First-principles data

crystal & symmetry & case & method & remark & result & lab value \\
\hline
Br6CsLi2Y & P1, triclinic & Zn substitutional on Li (Zn_Li) (site 2 of 2), 1 of 6 replaced & HSE & - & theoretical largest gap near EF 2.812 eV; theoretical HOMO-LUMO gap 1.369 eV; net spin magnetization integrated over the cell 1 Bohr magnetons; largest on-site spin moment 0.396 Bohr magnetons & - \\
anatase (O2Ti) & - & Pd substitutional on Ti (Pd_Ti), 1 of 10 replaced & DD-RSH-CAM & - & theoretical largest gap near EF 4.301 eV; theoretical HOMO-LUMO gap 4.301 eV & undoped O2Ti (anatase, I41/amd): band gap = 3.2 eV \\
BeBr2 & Ibam & Se substituting for Br, 25% Se & LDA & - & theoretical largest gap near EF 3.598 eV; theoretical HOMO-LUMO gap 0.113 eV & - \\
F2KO2P & Pnma, orthorhombic & Si substitutional on P (Si_P), 1 of 4 replaced & PBEsol+D3(BJ) & - & theoretical largest gap near EF 4.522 eV; theoretical HOMO-LUMO gap 0.569 eV & - \\
SSeZn2 & Pm, monoclinic & P substitutional on S (P_S) (site 3 of 3), 1 of 6 replaced & rev-vdW-DF2 & - & theoretical largest gap near EF 1.156 eV; theoretical HOMO-LUMO gap 0.000 eV & - \\
Al3B2In3N8 & Cmm2, orthorhombic & - & r2SCANh & - & theoretical largest gap near EF 2.231 eV; theoretical HOMO-LUMO gap 2.231 eV & - \\
Ge4N8SiSn & F-43m, cubic & neutral O interstitial (O_i), 28-atom simulation cell & vdW-DF-C09 & - & theoretical largest gap near EF 1.250 eV; theoretical HOMO-LUMO gap 1.250 eV & - \\
rubidium copper carbide (RbCuC2) & P4_2/mmc & potassium atom occupying a rubidium lattice site, 1 in 8 & N12-SX & - & theoretical largest gap near EF 3.018 eV; theoretical HOMO-LUMO gap 3.018 eV & - \\
Ga2AsSb & P1 & Te substituting for As (site 2 of 2), 1 in 8 & r²SCAN & - & theoretical largest gap near EF 0.321 eV; theoretical HOMO-LUMO gap 0.000 eV & undoped GaAs0.5Sb0.5 (alloy, F-43m): band gap = 0.81 eV \\
BiO4Ta & P-1, triclinic & - & DD-RSH-CAM & - & theoretical largest gap near EF 4.859 eV; theoretical HOMO-LUMO gap 4.859 eV & band gap = 2.77 eV (powder, UV-visible diffuse reflectance) \\
orthorhombic MgSiN2 & Pna21 & As substituting for N (site 1 of 2), 1 in 16 & DD-r2SCANH & - & theoretical largest gap near EF 5.127 eV; theoretical HOMO-LUMO gap 5.127 eV & undoped MgSiN2 (wurtzite-type superstructure, orthorhombic, Pna21): band gap = 5.6 eV (powder, X-ray absorption and emission spectroscopy) \\
Cd2S3TeZn2 & Pm, monoclinic & neutral antisite Zn on the Cd sublattice (Zn_Cd) (next to 3 S and 1 Te), 32-atom simulation cell & GGA-PBEsol & - & theoretical largest gap near EF 0.668 eV; theoretical HOMO-LUMO gap 0.668 eV & - \\
Mg3CdZn2S6 & Cm & - & sX-LDA & - & theoretical largest gap near EF 2.903 eV; theoretical HOMO-LUMO gap 2.903 eV & - \\
Rb2LiCoCl6 & P-3m1 & neutral H interstitial, 30-atom cell & HSE & doubtful & theoretical largest gap near EF 1.174 eV & - \\
Bi2CaO4 & C2/m, monoclinic & Mg substitutional on Bi (Mg_Bi), 1 of 8 replaced & GGA-PBEsol & - & theoretical largest gap near EF 1.766 eV; theoretical HOMO-LUMO gap 0.000 eV & - \\
NaAgCl6 & P-1 & neutral Li interstitial, 32-atom cell & HSE06+D3(BJ) & - & theoretical largest gap near EF 1.019 eV; theoretical HOMO-LUMO gap 0.284 eV; net spin magnetization integrated over the cell 1 Bohr magnetons; largest on-site spin moment 0.383 Bohr magnetons & - \\